Simulation summary

HSE gives NiPtAl12 (P-1) a mean atomic volume of 15 Å3/atom.
MACE-MPA-0 (machine-learned potential) gives Ti5WV4 (P4/mmm) (at 4 GPa) a mean atomic volume of 14 Å3/atom.
r²SCAN gives Ag2Se3 (Fdd2) a mean atomic volume of 26 Å3/atom.
PET-MAD-S 1.6+D3(BJ) (machine-learned potential) predicts that TiSn3SSe7 (P3m1) (3 GPa) has a mean atomic volume of 23 Å3/atom.
PET-OMat-S (machine-learned potential) predicts that D019 Ti3In (P63/mmc) (ε_biax = +0.5% in the (0001) plane) has a mean atomic volume of 18 Å3/atom.
MACE-MPA-0 (machine-learned potential) predicts that LaTeSe2O (P4/nmm) (ε_biax = +2.25% in the (001) plane) has a mean atomic volume of 25 Å3/atom.
PET-OMat-S (machine-learned potential) predicts that TiMoAs2 (Pmc21) has a mean atomic volume of 17 Å3/atom.
r²SCAN gives SrZnS2O8 (P-3) a mean atomic volume of 12 Å3/atom.
r²SCAN gives PdNi6Ag3Sn2 (P-3m1) a mean atomic volume of 14 Å3/atom.
HSE predicts that TaCo (R-3m) (remark: doubtful) has a mean atomic volume of 16 Å3/atom.
PET-OMAD-S (machine-learned potential) gives MgPb2ZnTe4 (P3m1) a mean atomic volume of 37 Å3/atom.
PET-OMAD-S (machine-learned potential) predicts that BeO (Fm-3m) has a mean atomic volume of 6 Å3/atom. When BeO (P63mc) is measured, the volume is 6.90 Å³/atom (diffraction).
PET-MAD-S 1.6 (machine-learned potential) gives GeBi2Se2Te2 (R-3m) (2 GPa) a mean atomic volume of 27 Å3/atom.
GGA-PBEsol predicts that V6O (P-31m) has a mean atomic volume of 12 Å3/atom.
r²SCAN predicts that Cu4Hg2SiGeS4Se4 (P1) (8 GPa) has a mean atomic volume of 19 Å3/atom.
r²SCAN predicts that GeSi5 (C222) has a mean atomic volume of 20 Å3/atom.
r²SCAN predicts that HfN (P63/mmc) has a mean atomic volume of 12 Å3/atom. Experiment gives HfN (Fm-3m) a volume of 11.53 Å³/atom (diffraction).
r²SCAN predicts that Y2TeO6 (I-42m) has a mean atomic volume of 14 Å3/atom. In experiments on Y2TeO6 (P212121), the volume is 13.08 Å³/atom (293 K, diffraction).
rev-vdW-DF2 gives PdZn (Pmmn) a mean atomic volume of 15 Å3/atom. In experiments on PdZn (P4/mmm), the volume is 14.06 Å³/atom (diffraction).
PET-OMAD-S (machine-learned potential) gives ZrGe2 (P4/nmm) a mean atomic volume of 19 Å3/atom. Experimentally, ZrGe2 (Cmcm) has a volume of 17.78 Å³/atom (diffraction).
r²SCAN predicts that CrBi4Te7 (C2/m) (ε_biax = +0.8% in the (010) plane) has a mean atomic volume of 35 Å3/atom.
GGA-PBEsol gives Hg4Zn3Se2Te5 (R3m) a mean atomic volume of 30 Å3/atom.
r2SCAN+SOC predicts that LaTaO4 (Pbca) (+2.4% biaxial strain in the (001) plane) has a mean atomic volume of 14 Å3/atom. As measured, unstrained LaTaO4 (Pbca) has a volume of 13.66 Å³/atom (diffraction).
HSE gives MgCd2Zn2O5 (Cm) a mean atomic volume of 13 Å3/atom.